formula; space group; method; remark; result; measured
half-Heusler TiNiSn; F4̄3m, #216; LAK; -; volume 18 Å³/atom; volume 17.47 Å³/atom (diffraction)
MgO; Fm-3m; HSE06+D3; of the electrons alone, at long wavelengths; "refractive index 1.72; birefringence 0.000"; refractive index 1.71 (at about 1-5 um)